Compound; Space group; System; Theory; Remark; Result; experiment
BiSbSe2Te; P2/m; sheet, 1 layer; HSE06@PBE; -; calculated electronic band gap 1.38 eV; bulk BiSbSe2Te (tetradymite solid solution, R-3m): band gap = 0.3 eV (77 K, scanning tunneling spectroscopy)
CuTh2(101) surface; I4/mcm; 6.7 Å film; r2SCAN+D3(BJ); -; WF 3.18 eV; -
TiTaWN3; P3m1; neutral N vacancy (next to 3 Ti and 3 W), 24-atom cell; r2SCAN; -; DOS near E_F (about ±0.4 eV) 0.392 states/eV per atom; -
zinc-blende aluminium phosphide(110) surface; F-43m; 3.9 Å film; HSE06@PBE; -; calculated minimum direct band gap 3.229 eV; bulk AlP (F-43m): smallest direct gap = 3.6 eV (298 K)
β-K2SO4-type barium orthosilicate; -; neutral Ba monovacancy (20-fold site), 28-atom cell, from the pure elements; MACE-MPA-0 (machine-learned potential); -; defect formation enthalpy ΔH_f 7.38 eV; -
NiIrTi2Si2; P2_1/m; -; PBE; -; E_f -0.90 eV/atom; -
Ca4SiGe(101) surface; P4/mmm; 16.4 Å film; RPBE; doubtful: it includes the strain energy of another functional's geometry; γ_surf 0.40 J m⁻²; -
LiNbO3-type lithium tantalate; -; -; PBEsol; -; "average high-frequency dielectric constant 5.188; zero-frequency electronic refractive index (directional average) 2.278; linear birefringence (e-ray index minus o-ray index) 0.033"; electronic permittivity = 4.527 (single crystal, along c, 300 K, polarized infrared reflectivity), refractive index = 2.176 (single crystal, n0), size of the birefringence = 0.006 (single crystal, at 589 nm)
MoTiSi2; -; (100) surface slab, about 8 Å thick (on the ordered crystal's own axes), with Ta for the outermost Ti; r2SCAN; -; WF 4.49 eV; -
BeFeNi2; P4/mmm; (110) surface, 3.6 Å film; SevenNet-0 (machine-learned potential); -; γ_surf 1.98 J m⁻²; -
AuSrSi3; I4mm; neutral N interstitial, under +0.75% of biaxial strain in the (001) plane (on the ordered crystal's own axes), 25-atom cell, from the pure elements; PBEsol; -; defect formation enthalpy ΔH_f -0.20 eV; -
MgCd2Hg3S6; Cm; -; HSE06; -; "calculated largest spacing between adjacent energy levels near the Fermi level 1.359 eV; calculated HOMO-LUMO gap 1.359 eV"; -
InGaSSe; R3m; sheet, 3 layers; PBE+D3(BJ); -; cleavage energy 0.30 J m⁻²; -
manganese disulfide; P-1; nanosheet, 1 layer; PBE+D3(BJ); -; "mean nearest-neighbour distance 2.214 Å; thickness excluding van der Waals radii 3.241 Å; unit cell dimension a 6.026 Å; b 6.136 Å"; -
B2 RuTi(110) surface; Pm-3m; 10.8 Å film; r2SCAN; -; DOS near E_F (about ±0.2 eV) 0.617 states/eV per atom; -
SnAu5; R32; -; r2SCAN; -; "unit cell dimension a 5.117 Å; unit cell dimension c 14.62 Å"; a = 5.092, c = 14.333 Å (diffraction)